Simulation summary

NpRh2Ge2 (space group I4/mmm) by HISS -> total magnetic moment per atom 0.85 μ_B/atom
Fe (space group Fm-3m), uniaxial strain ∥ [111]: +1% by DFT-PBEsol (remark: doubtful) -> total magnetic moment per atom 0.44 μ_B/atom [measured: unstrained Fe (bcc, Im-3m): saturation moment per atom = 2.2 μB (0 K)]
MnAl (space group P4/mmm), uniaxial strain ∥ [001]: -0.75% by PBEsol+SOC -> total magnetic moment per atom 1.13 μ_B/atom
NiCo4Ge2 (space group R-3m), -1.5% (0001) biaxial strain by HISS -> total magnetic moment per atom 1.02 μ_B/atom
CoB (space group P-6m2), lattice fixed to that of RuB by mTASK -> total magnetic moment per atom 0.60 μ_B/atom
CoB2SnO6 (space group R-3) by hybrid DFT (HSE06) -> total magnetic moment per atom 0.30 μ_B/atom [measured: saturation moment per atom = 0.213 μB (powder, in a saturating field, 1.8 K, saturation magnetization in fields up to 14 T)]
MgMnSe2 (space group P4/mmm), at a pressure of 5 GPa by DFT-PBEsol (remark: not the ground state) -> total magnetic moment per atom 1.11 μ_B/atom
NbWCo10 (space group P312), at a pressure of 3 GPa by DFT-PBEsol -> total magnetic moment per atom 0.71 μ_B/atom
Cr2ZrS4 (space group C2/m), spins alternating (100) planes by DFT (r2SCAN) -> total magnetic moment per atom 0.00 μ_B/atom
CsIrF6 (space group R-3m), uniaxial strain ∥ [0001]: +1.5% by MN15-L -> total magnetic moment per atom 0.25 μ_B/atom
Ba2CoOsO6 (space group I4/mmm) by MVS (remark: not the ground state; doubtful) -> total magnetic moment per atom 0.10 μ_B/atom
MnPtCu2 (space group P4/mmm), at 5 GPa by HISS -> total magnetic moment per atom 1.19 μ_B/atom
SrMnSi (space group P4/nmm) by HISS -> total magnetic moment per atom 1.29 μ_B/atom
FeCo8 (space group I4/mmm), +2% uniaxial strain along [100] by r2SCAN-L -> total magnetic moment per atom 1.77 μ_B/atom
TiNb3S4Se4 (space group P3m1), at a pressure of 6 GPa by rVV10 -> total magnetic moment per atom 0.06 μ_B/atom
C6H15Cl3CuN2O (space group Pna2_1) by HLE17 -> total magnetic moment per atom 0.04 μ_B/atom
Mn2Ni4PtPd (space group Pmmm), +0.75% (001) biaxial strain by hybrid DFT (HSE06) -> total magnetic moment per atom 1.50 μ_B/atom
Cr2TaNbC4 (space group R3m), R3m ordering, 20% unlike pairs by DFT (r2SCAN) -> total magnetic moment per atom 0.52 μ_B/atom
InMn2Rh3 (space group P4/mmm), uniaxial strain ∥ [001]: -0.8% by BLYP -> total magnetic moment per atom 1.38 μ_B/atom
Cr2Ga2SeS5 (space group Cm), FM state by HSEsol -> total magnetic moment per atom 0.60 μ_B/atom
Fe4CoZn5 (space group P4/mmm), on the lattice of Fe4CoAl5 by DFT-PBEsol -> total magnetic moment per atom 0.78 μ_B/atom
Mg2NiGaO6 (space group R3), -0.5% (0001) biaxial strain by GAM -> total magnetic moment per atom 0.10 μ_B/atom
Sc6Ru4FeCo (space group P4/mmm) by DFT (r2SCAN) -> total magnetic moment per atom 0.21 μ_B/atom
CoPtCuAl3 (space group Pmm2) by SCAN+rVV10 -> total magnetic moment per atom 0.32 μ_B/atom